Computed values

HSE06+D3 run on half-Heusler GdPdBi finished: ΔE_f = -1.17 eV/atom
LDA run on C15 ZrFe2 (Fd-3m) finished: bulk modulus = 206 GPa [measured: bulk modulus 148.2 GPa (longitudinal and transverse sound velocities)]
LDA run on CeTe₃ (Cmcm, orthorhombic) finished: length of lattice vector a = 4.329 Å, lattice constant b = 24.778 Å, unit-cell edge length c = 4.329 Å [measured: b = 26.02 Å (single crystal, X-ray diffraction, on the paper's own axes)]
rVV10 run on half-Heusler TiCoSb finished: isotropic shear modulus = 72.0 GPa, polycrystalline elastic modulus E = 184 GPa, orientation-averaged Poisson's ratio = 0.277, C11 = 248 GPa, C12 = 82.5 GPa, C13 = 82.5 GPa [measured: Young's modulus 196 GPa (half-Heusler, polycrystal, PEM)]
r2SCAN run on Lu₅Ge₃ (P6₃/mcm, hexagonal) finished: energy of cohesion = 5.01 eV/atom
PBEsol run on Mn2SiO4 (Pnma) finished: C33 = 241 GPa, C44 = 39.6 GPa, C66 = 29.7 GPa
r²SCAN0, Reuss's bound, as under hydrostatic pressure run on α-As (remark: it relaxed far from the starting structure) finished: bulk modulus = 7 GPa [measured: bulk modulus 63.1 GPa (298 K)]
r2SCAN run on Zr5Ge3 (P63/mcm) finished: volume = 19.9 Å³/atom
LDA run on antifluorite Mg₂Si finished: TO(Γ) frequency = 287 1/cm [measured: zone-centre TO phonon 267 cm⁻¹ (fluorite, infrared-active F1u mode)]
DD-r²SCANH with spin-orbit coupling run on spinel ZnCo₂O₄, DFT+U geometry obtained with the r2SCAN functional finished: calculated E_g^dir = 3.87 eV [measured: ZnCo2O4 (Fd-3m): band gap 1.3 eV (film, x-ray photoemission and absorption with optical spectroscopy)]
PBEsol run on cubic Ag₂MoO₄ finished: ε_∞ = 5.66
AM05 run on fcc Pt finished: volume = 14.9 Å³/atom [measured: volume 15.08 Å³/atom (diffraction)]
RPBE run on antifluorite Li2Se (Fm-3m) finished: ΔE_f = -1.22 eV/atom [measured: formation enthalpy -442.3 kJ/mol (calorimetry)]
HSE06 run on Cs2HgSe2 (Pbam) finished: length of lattice vector a = 8.387 Å, lattice constant b = 10.567 Å, unit-cell edge length c = 4.835 Å [measured: a = 8.185, b = 10.33, c = 4.711 Å (single crystal, 100 K, single-crystal X-ray diffraction, on the paper's own axes)]
HSE06+D3 run on hexagonal Laves phase GdRu₂ finished: volume = 17.0 Å³/atom
LDA run on sodalite-type Ca₄Al₆WO₁₆ (I-43m, cubic) finished: calculated E_g^dir = 3.93 eV
HSE06+D3 run on LaAu2Ge2 (I4/mmm) finished: ΔE_f = -0.70 eV/atom
B3LYP run on alpha-KLuW₂O₈ finished: length of lattice vector a = 10.909 Å, lattice constant b = 10.373 Å, unit-cell edge length c = 7.589 Å, angle between the a and c axes = 131.45 deg [measured: a = 10.576, b = 10.214, c = 7.487 Å (single crystal, single-crystal X-ray diffraction, on the paper's own axes)]
revPBE run on rock-salt PbTe (Fm-3m) finished: length of lattice vector a = 6.630 Å [measured: a = 6.454 Å (300 K)]
revTPSS run on TlInP₂Se₆ (P-1, triclinic) finished: volume = 27.7 Å³/atom [measured: volume 26.06 Å³/atom (175 K, diffraction)]
DD-RSH-CAM with spin-orbit coupling run on K₃Ta₂AsS₁₁ (Cc, monoclinic), r2SCAN-optimized structure finished: calculated E_g^dir = 3.54 eV [measured: optical gap 2.21 eV (powder, electronic absorption spectroscopy)]
r²SCAN0 run on K₂EuSiSe₅ (P2₁/c, monoclinic) finished: length of lattice vector a = 11.729 Å, lattice constant b = 9.908 Å, unit-cell edge length c = 8.950 Å, angle between the a and c axes = 91.61 deg
r²SCAN, corrected for spin-orbit coupling run on TlBiS2 (R-3m) finished: calculated energy gap = 0.20 eV [measured: band gap 0.4 eV]
vdW-DF2 run on hauerite (MnS2) (Pa-3) finished: isotropic shear modulus = 31.1 GPa, polycrystalline elastic modulus E = 77.8 GPa, orientation-averaged Poisson's ratio = 0.250, C11 = 90.1 GPa, C12 = 32.7 GPa, C13 = 32.7 GPa
PBE+D3 run on H₄B₂O₄ (P2₁/c, monoclinic) finished: ΔE_f = -1.39 eV/atom [measured: H4B2O4 (phase not stated): formation enthalpy -335.6 kcal/mol (single crystal, 298 K, reaction calorimetry)]
r²SCAN0 run on WCl₄ (C2/m, monoclinic) finished: calculated energy gap = 2.18 eV
revTPSS run on BaHgSe₂ (Pmc2₁, orthorhombic) finished: ΔE_f = -1.24 eV/atom
HSE06 run on demicheleite-(Cl) (BiSCl) (remark: it relaxed far from the starting structure) finished: ΔE_f = -0.68 eV/atom [measured: formation enthalpy -207.5 kJ/mol, or -0.7169 eV/atom (powder, 298 K, decomposition pressure measurements)]
revPBE run on BaZnP₂O₇ (P-1, triclinic) finished: ΔE_f = -2.25 eV/atom
RPBE run on Tl₂BiP₂S₇ (C2/c, monoclinic) (remark: it relaxed far from the starting structure) finished: volume = 32.5 Å³/atom [measured: volume 25.30 Å³/atom (175 K, diffraction)]
HSE06+D3 run on zircon-type LuVO₄ (I4₁/amd, tetragonal) finished: calculated energy gap = 4.61 eV [measured: band gap 3.8 eV (single crystal)]
vdW-DF2 run on Tl₂CdSnSe₄ (I-42m, tetragonal) finished: calculated E_g^dir = 0.95 eV [measured: band gap 1.39 eV (optical)]